HSE06 hybrid DFT gives cassiterite (SnO2) (+1% biaxial strain in the (100) plane) a calculated band gap of 2.81 eV. When unstrained SnO2 (rutile, P42/mnm) is measured, the band gap is 3.8 eV (powder, UV-vis-NIR diffuse reflectance). HSE06 hybrid DFT gives Cs3Br2Cl (Cmcm) a calculated band gap of 5.48 eV. GW (G0W0 from r2SCAN) gives InHCl (I4/mmm) (at 2 GPa) a calculated band gap of 4.15 eV. r2SCANh predicts that 1:2 ordered perovskite Ba3MgTa2O9 has a calculated band gap of 4.75 eV.